DFT results

Compound & Space group & System & Theory & Remark & Result & experiment \\
\hline
rock-salt europium monoxide & - & - & vdW-DF-cx & - & E_form -3.0 eV per atom & formation enthalpy = -141.3 kcal/mol (oxygen bomb calorimetry) \\
ilmenite iron(II) titanate & R3̄ & - & r2SCAN+rVV10 & - & m_spin(Fe) 3.50 μB & ordered moment = 4 μB (for Fe, approximate, neutron diffraction) \\
scheelite-type BaWO4 & I41/a & - & rVV10 & - & E_form -2.9 eV per atom & formation enthalpy = -1703 kJ/mol (298 K) \\
alpha-potassium nitrate & Pnma & - & LDA & - & optical dielectric constant 2.28 & - \\
enargite-type copper thiophosphate & - & - & vdW-DF2 & - & average volume per atom 19 Å³ per atom & volume = 17.52 Å³/atom (diffraction) \\
B2 ScPd & - & - & revPBE & - & average volume per atom 19 Å³ per atom & volume = 17.69 Å³/atom (diffraction) \\
thorium oxysulfide (ThOS) & P4/nmm & - & r²SCAN & - & E_form -3.4 eV per atom & - \\
strontium magnesium fluoride (SrMgF₄) & P2₁ & based on the r2SCAN crystal structure & DD-r2SCANH with spin-orbit coupling & - & calculated energy band gap 12.8 eV & - \\
anti-La2O3-type Mg₃Sb₂ & - & - & r²SCAN & - & E_form -0.5 eV per atom & formation enthalpy = -68 kcal/mol \\
CePO4 & P21/c & - & BLYP & - & average volume per atom 13 Å³ per atom & volume = 12.45 Å³/atom (diffraction) \\
Rb₃Ta₂AsS₁₁ & Cc & - & BEEF-vdW & - & E_form -0.9 eV per atom & - \\
Ta₄AlC₃ MAX phase & - & - & r2SCAN+D3 & - & rigidity modulus μ of the isotropic aggregate 164 GPa; polycrystalline elastic modulus E 404 GPa; Poisson's ratio of a randomly oriented polycrystal 0.236; C11 471 GPa; C12 163 GPa; C13 157 GPa & shear modulus = 132 GPa (β, 413 MAX phase), Young's modulus = 324 GPa, Poisson's ratio = 0.23 (β) \\
scheelite-type hafnium germanate & - & - & optB86b-vdW & - & lattice constant a 4.872 angstrom; lattice parameter c 10.529 angstrom & a = 4.862 Å (scheelite, X-ray diffraction) \\
Ti₂GaN MAX phase & - & - & HSE06 & - & C33 312 GPa; C44 133 GPa; C66 132 GPa & - \\
zinc-blende indium phosphide & F4̄3m & - & LDA & - & average volume per atom 25 Å³ per atom & volume = 25.03 Å³/atom (diffraction) \\
geikielite (magnesium titanate) & - & - & PBEsol, harmonic, on the crystal relaxed again in that & - & highest Γ-point phonon frequency including LO-TO splitting 794 cm^-1 & - \\
alpha-manganese sulfide & - & - & vdW-DF2 & - & E_form -0.7 eV per atom & formation enthalpy = -48.8 kcal/mol (green, I) \\
rock-salt cesium hydride & Fm3̄m & - & HSE06+D3 & - & calculated energy band gap 3.2 eV & band gap = 4.4 eV (at zero pressure) \\
BaGa₂Ge₂O₈ & P2₁/c & - & PBE0 & - & calculated energy band gap 6.1 eV & - \\
SrIn₂As₂ & P6₃/mmc & - & GGA-PBEsol & - & C33 88.4 GPa; C44 28.7 GPa; C66 32.3 GPa & - \\
α-vanadium pentoxide & Pmmn & - & HSE06 & - & lattice constant a 3.547 angstrom; unit-cell parameter b 11.306 angstrom; lattice parameter c 4.824 angstrom & a = 3.571, b = 11.544, c = 4.383 Å (diffraction, on the paper's own axes) \\
CaTa4O11 & P6322 & on the r2SCAN structure & B3LYP & - & calculated min. direct gap 5.52 eV & band gap = 4.5 eV (optical transmission) \\
brannerite-type magnesium metavanadate & C2/m & - & RPBE & it relaxed far from the starting structure & E_form -2.4 eV per atom & formation enthalpy = -526.19 kcal/mol, or -2.5353 eV/atom (298 K) \\
rock-salt barium sulfide & Fm3̄m & - & HSE06+D3 & - & calculated min. direct gap 3.16 eV & smallest direct gap = 3.94 eV (NaCl structure, 2 K, at X) \\